Computed values

Q: What does HISS give for a (001) slab of LiO2 (lithium superoxide) in Pa-3, #205 (t_film = 4.8 Å)?
A: The work function is 6.03 eV.

Q: What does DFT-LDA give for a neutral cobalt interstitial (Co_i) in FeCoNi4S8 in I-4m2, #119 (28-atom supercell, elemental reference states) (remark: doubtful: it includes the strain energy of another functional's geometry)?
A: The formation energy is -0.44 eV.

Experiment gives undoped Ag1.5Cu1.5PS4 (alloy, Pmn21) a band gap of 2.37 eV (diffuse reflectance).
Task: estimate the HSE result for gold at the silver position (AuAg) (site 3 of 3) in Ag3Cu3P2S8 in P1, #1 (1-in-6 replacement).
Answer: computed widest gap near the Fermi level 2.295 eV and computed gap between filled and empty levels 2.295 eV

Q: What does r²SCAN give for CoNi2InSb in P-6m2, #187?
A: The lattice constant a is 4.140 Å and the lattice constant c is 5.147 Å.

Q: What does EV93 give for Zn substituting for Fe in SrLaFeSnO6 in Pc (1 in 4) (remark: not the ground state)?
A: The net spin moment of the cell is 14 μB and the largest spin moment on one atom is 3.850 μB.

Q: What does HISS give for Ge substituting for Si (9-fold site) in Sc2ZrNi4Si4 in Immm (25% Ge)?
A: The density of states within about 0.4 eV of the Fermi level is 0.311 states/eV per atom.

Task: estimate the rigid-ion Morse (force field) result for SrAl2O4 (strontium aluminate) in C2, #5.
Answer: shear modulus (Hill average) 38.64 GPa, Young's modulus (Hill average) 98.16 GPa, Poisson's ratio (Hill average) 0.270, longitudinal speed of sound in a polycrystal 5.789 km/s, transverse speed of sound in a polycrystal 3.249 km/s and elastic Debye temperature 454.1 K

Task: estimate the TM result for a two-dimensional structure of PdCo2Ta4Se12.
Answer: largest spin moment on one atom 0.049 μB

Measurements on undoped CuSiO3 (dehydrated dioptase, R-3) find a band gap of 3.52 eV (powder, 300 K, UV-VIS reflectance).
Task: estimate the DD-r²SCANH result for cadmium at the copper position (CdCu) in CuSiO3 (copper metasilicate) in Pmma, #51 (1-in-8 replacement) (remark: not the ground state).
Answer: computed widest gap near the Fermi level 5.518 eV, computed gap between filled and empty levels 5.518 eV, net spin moment of the cell 6.998 μB and largest spin moment on one atom 0.786 μB

Task: estimate the r²SCAN result for a (001) slab of YAgSe2 in P212121, #19 (t_film = 20.4 Å).
Answer: electron affinity 4.45 eV

Task: estimate the PBEsol+DMFT result for Mn4BeSn7 in Immm, #71 (intermediate pair configuration).
Answer: largest lasting moment of a d shell in the paramagnet 2.120 μB and largest instantaneous moment of a d shell 2.710 μB

Q: What does GGA-PBEsol give for a (001) slab of monoclinic europium(II) iodide (t_film = 7.7 Å)?
A: The computed band gap is 0.98 eV.

Task: estimate the GGA-PBEsol result for a film, in (001) orientation, of CaInF6 (t ≈ 13 Å, outermost F atoms replaced with Br).
Answer: density of states within about 0.2 eV of the Fermi level 1.954 states/eV per atom

Q: What does r²SCAN give for a (110) slab of chalcopyrite silver indium selenide (t_film = 8.6 Å)?
A: The mean distance to the nearest neighbour is 2.565 Å, the distance between the film's outermost nuclei is 7.502 Å and the shortest distance between two atoms is 2.496 Å.

Q: What does r²SCAN give for a film, in (101) orientation, of Hf3Si2 (t ≈ 8 Å, outermost Hf atoms replaced with Ta)?
A: The work function is 4.02 eV.

Q: What does HSE give for Co2HfGe2 in Fmmm, #69?
A: The volume is 14.1 Å³/atom.